DFT results

With DFT (r2SCAN), we obtain for In6Pb in R-3 a crystallographic density D$_{x}$ of 7.78 g/cc, an atomisation energy per atom of 2.44 eV atom⁻¹ and a DOS at E$_{F}$ of 0.43 per eV per atom.

With PBE0, we obtain for SmAlO$_{3}$ (samarium monoaluminate) in Pnma (remark: 4f levels left out) a calculated band-gap energy of 7.11 eV.

With AMSET without the carriers' screening of phonons (r2SCAN's bands fitted to HSE06's, with spin-orbit coupling), we obtain for zinc molybdenum oxide (Zn$_{3}$Mo$_{2}$O$_{9}$) in P2$_{1}$/m a ratio of POP to total scattering rate for electrons in the pristine crystal at T = 900 K of 98 %, an AMSET n-type PF_best/PF_worst at 900 K and the optimal doping for the best axis of 3.6, a peak n-type thermoelectric power factor S²σ at 900 K along the most favorable axis, from AMSET of 0.6 μW/(cm K²), an AMSET n-type conductivity at 900 K for n = 10¹⁹ cm⁻³ of 0.00 S/cm and an electron mobility at n = 10¹⁹ cm⁻³ and 900 K (AMSET) of 0.0 cm²/(V s).

With DFT (r2SCAN), we obtain for HfNbO4 in I4_1md, No. 109 a K$_{0}$ of 231 GPa.

Calculations on Hg$_{4}$SeS$_{3}$ in Pmn2$_{1}$ with hybrid DFT (HSE06) yield a calculated band-gap energy of 0.30 eV.

With Ziman's formula (on r2SCAN's electron-phonon coupling, with PBEsol's spin-orbit correction), we obtain for Th$_{2}$C$_{2}$As in C2/m (spin-orbit: if heavy) a temperature coefficient of the phonon-limited resistivity at 300 K (r2SCAN, with any spin-orbit correction) of 0.405 % per K.

With DFT (r2SCAN), we obtain for the (10$\bar{1}$0) surface of Nb-Mo compound NbMo$_{6}$ in R$\bar{3}$m a surface energy γ of 3.09 J/m2.

Calculations on strontium lanthanum telluride (SrLa$_{3}$Te$_{4}$) in R$\bar{3}$m with r2SCAN+rVV10 yield a shear modulus μ of 25 GPa and a Young's modulus of elasticity of 65 GPa.

Calculations on V$_{5}$Ge$_{2}$B in I4/mcm with r2SCAN, for the best-conducting or the mean polarisation (remark: above a zero of ε1 at 1.02 eV that is too damped to count) yield a lowest plasmon energy (best-conducting or mean polarization) of 20.97 eV.

With r2SCAN+rVV10, we obtain for Ca3Bi2O in Cmcm a highest pure quadrupole resonance frequency of bismuth-209 of 145.1 MHz.

Calculations on the (20$\bar{1}$) surface of lanthanum tin oxide (La$_{2}$SnO$_{5}$) in C2/c with r2SCAN+rVV10 yield a surface energy γ of 0.91 J/m2.

Calculations on low-temperature La$_{2}$WO$_{6}$ with DFT (r2SCAN) yield a K$_{0}$ of 130 GPa.

Measurements on Cu2CdSiS4 (Pmn21) find a density of 4.2621 g/cm³ (low-temperature, orthorhombic, X-ray density). With DFT (r2SCAN), we obtain for wurtz-stannite Cu$_{2}$CdSiS$_{4}$ a crystallographic density D$_{x}$ of 4.30 g/cc, an E$_{hull}$ (compound itself excluded from the hull) of -17 meV per atom and an atomisation energy per atom of 3.81 eV atom⁻¹.

In the lab, NbIrGe (Pnma) shows a volume of 15.52 Å³/atom (diffraction). With DFT (PBEsol), we obtain for niobium iridium germanide (NbIrGe) in Pnma a volume per atom of 15.4 Å3/atom.

Calculations on BiMnS2Cl in Pnma with DFT (r2SCAN) (remark: without scattering by spins) yield a r2SCAN phonon thermal conductivity in the a direction at 300 K from Boltzmann transport theory of 1.20 W/m·K, a lattice thermal cond. κ$_{latt}$ ∥ b (T = 300 K, r2SCAN, Boltzmann eq.) of 2.03 W/m·K, a κ$_{L}$ along c at 300 K (r2SCAN-BTE) of 0.92 W/m·K, an isotope-pure κ$_{ph}$ at T = 300 K, averaged over directions (BTE, r2SCAN) of 1.39 W/m·K and a LTC in the direction of easiest heat flow at 300 K from the phonon Boltzmann equation at the r2SCAN level of 2.03 W/m·K.

With r2SCAN+rVV10, we obtain for Ag2GaBS4 in I-4 a LTC in the direction of easiest heat flow at 300 K from the phonon Boltzmann equation at the r2SCAN level of 1.01 W/m·K.